Task: estimate the optB88-vdW result for intermetallic ZrTa2Nb2 [C2/m, No. 12].
Answer: electronic DOS in a window of about ±0.2 eV centered on the Fermi energy 1.571 states/eV per atom

As measured, unstrained MoTe2 (P63/mmc) has a smallest direct gap of 1.06 eV (spectroscopic ellipsometry).
Task: estimate the HSE result for 3R-molybdenum ditelluride [R3m, No. 160] (+3% equibiaxial strain in (0001), other strain components zero).
Answer: computed direct gap Eg,dir 1.210 eV

Task: estimate the DD-RSH-CAM result for the beryllium cadmium zinc selenide BeCdZn2Se4 [Cm, No. 8].
Answer: computed direct gap Eg,dir 2.855 eV

Task: estimate the r2SCAN+SOC result for intermetallic Co4NiPtGa6 [I4/mmm, No. 139].
Answer: V/N 12.2 Å³ per atom

Task: estimate the HSE12s result for intermetallic Ni3InAl2 [P4/mmm, No. 123].
Answer: V/N 12.8 Å³ per atom

Q: What does GGA-PBEsol give for intermetallic La2NiSn [R3m, No. 160]?
A: The ΔHf is -0.46 eV per atom.

Q: What does MACE-MPA-0 (machine-learned potential) give for Tl4As3Bi [P-43m, No. 215]?
A: The V/N is 34.0 Å³ per atom.

Q: What does DD-r2SCANH give for the magnesium cadmium zinc sulfide MgCdZnS3 [P1, No. 1]?
A: The computed bandgap is 4.01 eV.

Q: What does LDA give for NbRuC [P3m1]?
A: The ΔHf is -0.10 eV per atom.

Task: estimate the revTPSS result for MgPbCdSnTe4 [P2/m, No. 10] (remark: doubtful: it includes the strain energy of another functional's geometry).
Answer: ΔHf -0.45 eV per atom

Q: What does r²SCAN give for CdInPS [R3m, No. 160]?
A: The V/N is 25.6 Å³ per atom.

Task: estimate the PET-MAD-S 1.6 (machine-learned potential) result for Ti2NbAu [P4/mmm] (on the lattice of Zr2NbAu) (remark: without LO-TO splitting).
Answer: highest optical phonon frequency at Γ 196 cm-1

Task: estimate the optB88-vdW result for Al4BAs5 [R3m, No. 160].
Answer: V/N 21.7 Å³ per atom

Q: What does HSE give for In4BN4Sb [R3m, No. 160] (at 3 gigapascals)?
A: The computed bandgap is 0.00 eV.

Q: What does r²SCAN give for the tungsten titanium carbide W3TiC4 [Pmm2, No. 25]?
A: The V/N is 10.5 Å³ per atom.

Q: What does GGA-PBEsol give for CsRbHOCl [P1, No. 1] ((001)-plane biaxial strain: +0.75%) (remark: without LO-TO splitting)?
A: The highest optical phonon frequency at Γ is 3648 cm-1.